First-principles data

Compound & Space group & Case & Functional & Remark & Result & expt. \\
\hline
VTi$_{3}$Zr$_{2}$O$_{2}$ & Imm2 & -3.6% uniaxial strain along [010] & HSE06 hybrid DFT & without LO-TO splitting & highest Γ-point phonon frequency 566 1/cm & - \\
IrPtTiMg & F$\bar{4}$3m & - & r2SCAN meta-GGA & - & ΔH$_{f}$ -0.84 eV per atom & - \\
BaKSb & F$\bar{4}$3m & - & RPA@r2SCAN & - & ΔH$_{f}$ -0.92 eV per atom & - \\
GaMg$_{2}$KO$_{4}$ & I$\bar{4}$2m & - & MACE-MPA-0 (machine-learned potential) & - & atomic volume 13.6 Å3/atom & - \\
SnAg$_{2}$BeSe$_{4}$ & I$\bar{4}$ & - & DFT (PBEsol) & - & harmonic average of the effective mass of holes over crystal directions 0.183 m_0; Voigt–Reuss–Hill shear modulus 18.70 GPa; E$_{VRH}$ 50.80 GPa; c$_{11}$ 78.66 GPa; c$_{12}$ 53.58 GPa & - \\
ordered Na$_{0.5}$Li$_{1.5}$Se & P$\bar{4}$m2 & - & DFT (PBEsol) & - & Debye temperature from elastic constants 315.0 K & - \\
PtNb$_{4}$ & C2/m & - & PET-OMat-S (machine-learned potential) & - & ΔH$_{f}$ -0.21 eV per atom & - \\
ScPd4CuGa2 & P4/mmm & - & DFT-LDA & - & calculated VBM–CBM gap 0.00 eV & - \\
ZnRb$_{2}$GeTe$_{4}$ & I$\bar{4}$2m & - & HSE06 hybrid DFT & - & calculated VBM–CBM gap 1.38 eV & - \\
MoTa$_{5}$Ti$_{2}$ & I4/mmm & - & DFT (PBEsol) & - & c$_{33}$ 257.8 GPa; c$_{44}$ 55.84 GPa; ν (Hill average) 0.367; longitudinal wave speed c$_{L}$ in a polycrystal 4.427 km/s; S-wave velocity of the polycrystalline material 2.026 km/s; Debye temperature from elastic constants 264.7 K & - \\
Be2AsN3 & Cmc21 & - & DFT-LDA & - & atomic volume 8.4 Å3/atom & - \\
Bi$_{2}$Te$_{2}$Se & P2$_{1}$/m & - & DFT (PBEsol) & - & calculated lowest direct bandgap 0.572 eV & Bi2Te2Se (R-3m): band gap = 0.29 eV (maximum of Bi2Te3-Bi2Se3 solid solutions, near this composition) \\
Ru$_{2}$YSiP & I4mm & - & HISS & - & density of states within about 0.2 eV of the Fermi energy 0.244 states/eV per atom; Voigt–Reuss–Hill shear modulus 124.2 GPa; E$_{VRH}$ 305.4 GPa; c$_{11}$ 372.2 GPa; c$_{12}$ 128.0 GPa; c$_{13}$ 102.9 GPa & - \\
LaO & Fddd & - & DFT (PBEsol) & - & calculated VBM–CBM gap 0.00 eV & LaO (NaCl type, Fm-3m): band gap = 0 eV (metallic, no gap) \\
AgPtTi$_{4}$ & P4/mmm & - & r2SCAN meta-GGA & - & lowest zone-center optical phonon frequency (negative if imaginary) 85.52 1/cm & - \\
Si$_{2}$CN$_{4}$ & Aea2 & +1% biaxial strain in the (001) plane & r2SCAN meta-GGA & - & strain energy 3.541 meV per atom; avg. in-plane stress (+ = tension) 4.295 GPa & - \\
Cu$_{3}$N & P6$_{3}$22 & - & DFT (PBEsol) & - & atomic volume 10.6 Å3/atom & Cu3N (Pm-3m): volume = 13.87 Å³/atom (diffraction) \\
PbSrSe$_{2}$ & P4/mmm & - & DFT (PBEsol) & without LO-TO splitting & highest Γ-point phonon frequency 156 1/cm & - \\
Ga$_{2}$Se$_{5}$ & I4/m & - & DFT (PBEsol) & - & CBM effective mass 0.19 m_0 & - \\
InAuPd & Imma & - & DFT (PBEsol) & - & Debye temperature from elastic constants 236.5 K & - \\
CdZn$_{5}$MgO$_{7}$ & Cm & - & HSE06 hybrid DFT & - & calculated VBM–CBM gap 2.33 eV & - \\
La2N & P4/mmm & on the lattice of La2O & HSE06 hybrid DFT & - & calculated VBM–CBM gap 0.00 eV & - \\
MoIrNiZn & I-4m2 & on the lattice of TaIrNiZn & DFT (PBEsol) & - & density of states within about 0.2 eV of the Fermi energy 0.887 states/eV per atom; average v$_{F}$ 2.231 10⁵ m/s; maximum atom-resolved spin moment 0.000 μ_B; unscreened plasma energy averaged over polarisation directions 3.617 eV; in-plane Drude plasma frequency 3.963 eV; product of resistivity and electron mean free path, averaged over directions 10.96 10⁻¹⁶ Ω m² & - \\
TaNbCuAl$_3$ & R3m & - & HSE06 hybrid DFT & - & atomic volume 14.9 Å3/atom & - \\